With HSE06, we obtain for SrHfF<sub>6</sub> [Fm-3m, No. 225] (started as Fm-3m) a calculated minimum direct energy gap of 9.282 eV.
Calculations on Sn<sub>5</sub>S<sub>2</sub>Se<sub>2</sub>Te [R3m, No. 160] (on the lattice of Pb5S2Se2Te) with HSE06 yield a calculated minimum direct energy gap of 0.495 eV.
Calculations on In<sub>3</sub>AlSb<sub>2</sub>As<sub>2</sub> [C2, No. 5] with DD-r²SCANH+SOC yield a calculated minimum direct energy gap of 0.693 eV.
With r²SCANh, we obtain for sphalerite-type cadmium telluride (+1.12% shear strain between [001] and [110]) a calculated minimum direct energy gap of 1.611 eV. Experiment gives unstrained CdTe (F-43m) a band gap of 1.5 eV (bulk).
Calculations on MgZnS<sub>2</sub> [I-42d, No. 122] (at 2 GPa) with LDA yield a calculated minimum direct energy gap of 2.649 eV.
With HSE06, we obtain for Ba<sub>2</sub>RhTaO<sub>6</sub> [Fm-3m, No. 225] a calculated minimum direct energy gap of 2.775 eV.
Calculations on CsYTeSe [R3m, No. 160] with HSE06 yield a calculated minimum direct energy gap of 2.660 eV.
With r2SCAN, we obtain for Ge<sub>2</sub>BiSbTe<sub>5</sub> [Cm, No. 8] (remark: doubtful: the gap is so narrow that the bands may be crossed or inverted) a calculated minimum direct energy gap of 0.323 eV.
With PBEsol, we obtain for 2H-silicon carbide (+0.5% uniaxial strain along [11-20]) a calculated minimum direct energy gap of 3.807 eV. Measurements on unstrained SiC (3C, F-43m) find a smallest direct gap of 6.0 eV (298 K).
Calculations on Sr<sub>2</sub>Cu<sub>2</sub>HfSe<sub>5</sub> [C2/m, No. 12] with HSE06 yield a calculated minimum direct energy gap of 1.141 eV and a hole effective mass m<sub>h</sub>* harmonically averaged over directions of 0.428 m0.
With r2SCAN, we obtain for Na<sub>2</sub>LiBi [P6<sub>3</sub>/mmc, No. 194] (on the lattice of Na2LiSb) a calculated minimum direct energy gap of 0.667 eV.
Calculations on vacancy-ordered double perovskite Cs2PtCl6 [Fm-3m] with HSE06@PBE yield a calculated minimum direct energy gap of 3.391 eV. As measured, it has an optical gap of 2.16 eV (powder).
With LDA, we obtain for InScAl<sub>3</sub>N<sub>5</sub> [R3m, No. 160] (+2.4% uniaxial strain along [0001], other dimensions held) a calculated minimum direct energy gap of 1.455 eV.
With r²SCAN+SOC, we obtain for Cd3SnS4 [I-42m] (on the lattice of Cd3SnSe4) a calculated minimum direct energy gap of 1.924 eV.
Calculations on Zn<sub>7</sub>S<sub>3</sub>Te<sub>4</sub> [Imm2, No. 44] (+1.5% shear strain between [001] and [100]) with HSE06 yield a calculated minimum direct energy gap of 1.554 eV, an energy relative to the unstrained structure of 0.632 meV atom⁻¹ and a shear stress τ of 0.544 GPa.
With HSE06, we obtain for In<sub>2</sub>AlGaAs<sub>2</sub>Sb<sub>2</sub> [Pm, No. 6] (-1.5% biaxial strain in the (001) plane) a calculated minimum direct energy gap of 0.537 eV.
With HSE06, we obtain for GeSi5 [Imm2] (at 2 GPa) a calculated minimum direct energy gap of 1.642 eV.
With HSE06, we obtain for Cs2PdH6 [Fm-3m] a calculated minimum direct energy gap of 4.390 eV.
Calculations on dipotassium ditelluride [Pbam, No. 55] (on the lattice of RbTe) with HISS+SOC yield a calculated minimum direct energy gap of 1.735 eV.
With MVS, we obtain for iodine monobromide [Cmcm, No. 63] a calculated minimum direct energy gap of 2.230 eV.
With DD-r²SCANH, we obtain for Sr<sub>2</sub>GaO<sub>3</sub>H [I4mm, No. 107] a calculated minimum direct energy gap of 5.869 eV.
With HSE06, we obtain for InBNP [P3m1, No. 156] a calculated minimum direct energy gap of 0.725 eV.
With GW (G₀W₀@r²SCAN), we obtain for AsNO [Cc, No. 9] (on the lattice of PNO) a calculated minimum direct energy gap of 5.726 eV.
Calculations on HgGeF<sub>6</sub> [R-3, No. 148] with TASK yield a calculated minimum direct energy gap of 4.543 eV.